Calculated properties

chalcopyrite ZnGeAs2, +1% uniaxial strain along [001]
functional: GGA-PBE
remark: without LO-TO splitting
top optical phonon: 255 cm⁻¹
measured: unstrained ZnGeAs2 (I-42d): highest zone-centre phonon 276 cm⁻¹ (room-temperature micro-Raman)

2H-SnS2 in P-3m1, no. 164, -2.4% biaxial strain in the (0001) plane
functional: PET-OMat-S+D3(BJ) (machine-learned potential)
energy relative to the unstrained cell: 13.76 meV/atom
mean in-plane stress, positive in tension: -3.947 GPa

ZnCd2STe2 in Imm2, no. 44, +2% biaxial strain in the (001) plane
functional: PET-OMat-S+D3(BJ) (machine-learned potential)
energy relative to the unstrained cell: 3.352 meV/atom
mean in-plane stress, positive in tension: 0.881 GPa

ordered Nb0.75Ta0.25O2 in C222, no. 21, -1% biaxial strain in the (100) plane
functional: r²SCAN
longest distance from Nb to its first shell of neighbours: 2.215 Å
strain normal to the (100) plane: 0.742 %

Pd3Nb2Te8 in Pbam
functional: GGA-PBEsol
volume: 26 Å³ per atom

AgLiSe in P4/nmm, no. 129
functional: MACE-MPA-0 (machine-learned potential)
energy of formation: -0.6 eV per atom

Ga5Ca in P-6m2, no. 187
functional: DFT-LDA
density of states within about 0.2 eV of the Fermi level: 0.553 states/eV per atom

C in Ia-3, no. 206
functional: GGA-PBEsol
calculated band gap: 2.3 eV
measured: C (phase not stated): band gap 5.2 eV

ordered Cd0.5Zn0.5PtF6 in P-1, no. 2, -3% biaxial strain in the (001) plane
functional: SevenNet-0+D3(BJ) (machine-learned potential)
energy relative to the unstrained cell: 3.408 meV/atom
mean in-plane stress, positive in tension: -1.346 GPa

Rb2ScAgBr6 in Fm-3m, +4.5% biaxial strain in the (111) plane, other dimensions held
functional: GGA-PBE
mean distance to the nearest neighbour: 2.968 Å
shortest distance from Sc to its first shell of neighbours: 2.704 Å
longest distance from Sc to its first shell of neighbours: 2.704 Å

Zn3WN4 in Pmn21, -3.6% biaxial strain in the (100) plane
functional: PBE0@PBE
calculated band gap: 4.8 eV
measured: unstrained Zn3WN4 (Pmn21): band gap 4.0 eV (powder, diffuse reflectance)

ordered GaAs0.25Sb0.75 in Pmm2, no. 25
functional: GGA-PBE
volume: 28 Å³ per atom